First-principles data

[MACE-MPA-0 (machine-learned potential)] HfWO5 [I4mm], at 8 GPa: V/N = 18.3 Å^3/atom
[optB88-vdW] ZrSiC2 [P63mc], -3% biaxial strain in the (0001) plane: V/N = 12.8 Å^3/atom
[MACE-MPA-0 (machine-learned potential)] cubic strontium hafnium titanium oxide (Sr2HfTiO6) [No. 225]: V/N = 13.2 Å^3/atom
[MACE-MPA-0 (machine-learned potential)] trigonal In2AlAs2Sb [No. 156], -2.4% biaxial strain in the (0001) plane: V/N = 28.4 Å^3/atom
[DFT-PBE] trigonal titanium niobium aluminum carbide (TiNb3Al2C2) [No. 164], +1% biaxial strain in the (0001) plane: V/N = 14.6 Å^3/atom
[SevenNet-0 (machine-learned potential)] trigonal titanium yttrium oxide (TiYO3) [No. 156] (remark: doubtful: it relaxed to a cell whose proportions differ from the given one's by over 8%): V/N = 13.0 Å^3/atom; vs expt.: TiYO3 (Pnma): volume = 11.55 Å³/atom (293 K, diffraction)
[SevenNet-l3i5 (machine-learned potential)] monoclinic Si2CO6 [No. 5]: V/N = 10.8 Å^3/atom
[DFT-PBEsol] baddeleyite-type TiO2, +1.6% biaxial strain in the (001) plane: V/N = 9.8 Å^3/atom; vs expt.: unstrained TiO2 (P21/c): volume = 8.68 Å³/atom (diffraction)
[rev-vdW-DF2] TaW3S7Se [P3m1], +3% biaxial strain in the (0001) plane: V/N = 19.7 Å^3/atom
[MACE-MPA-0 (machine-learned potential)] trigonal PtSeTe [No. 156], +2.4% uniaxial strain along [11-20] (remark: doubtful: it relaxed to a cell whose proportions differ from the given one's by over 8%): V/N = 24.0 Å^3/atom
[SevenNet-l3i5 (machine-learned potential)] Sn5Ge4Si [R3m]: V/N = 29.2 Å^3/atom
[PET-OMat-S (machine-learned potential)] orthorhombic Mn-Cu-Zn compound Mn3CuZn4 [No. 65]: V/N = 13.5 Å^3/atom